{"formula": "SrSnSb2O8", "sg": "C2/m", "xc": "QSGW", "calculated energy gap [eV]": 5.1}
{"formula": "Ca2PtN2", "sg": "I4/mmm", "xc": "DFT (LDA)", "calculated energy gap [eV]": 0.0}
{"formula": "Li3SbSe4", "sg": "I-42m", "case": "with the lattice vectors of Li3SbS4", "xc": "DFT-HSE06", "calculated energy gap [eV]": 2.4}
{"formula": "1T-HfS2", "sg": "P-3m1", "case": "-4.5% uniaxial deformation along [11-20]", "observed": "unstrained HfS2 (P-3m1): band gap 1.9 eV", "xc": "SOGGA11-X", "calculated energy gap [eV]": 3.0}
{"formula": "alpha-Si3N4", "observed": "optical gap 5.6 eV (powder, diffuse reflectance edge)", "xc": "CAM-B3LYP", "calculated energy gap [eV]": 9.5}
{"formula": "BaCaCdSe3", "sg": "Cmcm", "case": "with the lattice vectors of BaCaCdS3", "xc": "r2SCAN0", "calculated energy gap [eV]": 3.6}
{"formula": "SrAg2Se2", "sg": "P-3m1", "xc": "DFT-HSE06", "calculated energy gap [eV]": 1.5}
{"formula": "CaLa2ZrO6", "sg": "R3", "xc": "optB86b-vdW", "calculated energy gap [eV]": 4.4}